Calculated properties

AlK2F6 (P-3m1, #164) by SevenNet-l3i5 (machine-learned potential) → C44 10.56 GPa, Poisson's ratio (Hill) 0.295, polycrystalline longitudinal sound velocity 3.973 km s⁻¹, polycrystalline shear wave velocity 2.142 km s⁻¹, elastic Debye temperature θD 291.7 K
NaBiF6 (sodium hexafluorobismuthate) (R-3, #148) by r2SCAN (remark: doubtful) → a-axis lattice constant 5.237 Å, c 15.38 Å [measured: a = 5.47 Å (powder)]